Calculated properties

formula	symmetry	system	measured	theory	remark	computed least direct gap [eV]
delta-cesium tin triiodide	-	-	-	r2SCANh	-	2.92
SnP2S6	R3	-	-	HSE06, corrected for spin-orbit coupling	-	2.51
Rb5Li6B11O22	C2	-	-	rev-vdW-DF2	-	4.42
Rb2In2(Te4O10)(TeO3)2	P-1	using the r²SCAN-relaxed structure	-	B3LYP	-	4.79
rhombohedral S	R-3	-	-	AM05	it relaxed far from the starting structure	2.95
vacancy-ordered double perovskite rubidium hexabromotellurate(IV)	Fm-3m	-	-	MS2	-	2.36
zirconium trisulphide	P2_1/m	-	smallest direct gap = 2.57 eV (ZrSe3 type, single crystal, E perpendicular to b, optical absorption)	r2SCAN+D4	-	1.54
RbInS2	C2/c	-	-	r2SCANh	-	3.31
spinel ZnSc2S4	-	using the r²SCAN-relaxed structure	band gap = 2.1 eV (spinel)	G0W0@PBE	-	1.89
alpha-magnesium dihydride	P4_2/mnm	-	-	r2SCAN	-	5.26
Ba2B10O17	P-1	using the r²SCAN-relaxed structure	-	PBE0	it relaxed far from the starting structure	8.48
cubic germanium monotelluride	-	-	-	r2SCANh	-	0.41
Ba2BiFeS5	Pnma	-	band gap = 1.28 eV (orthorhombic Pnma, powder, UV-vis-NIR absorption)	r2SCAN0	-	3.41
cubic perovskite potassium manganese trifluoride	-	-	-	PBE0	-	5.96
Hg7InS6Cl5	P-1	on the r2SCAN+rVV10 structure	-	G0W0@r2SCAN, plus r2SCAN's shift by spin-orbit coupling	-	2.83
KIn(TeO3)2	Pnma	using the r²SCAN-relaxed structure	-	mBJ	-	3.80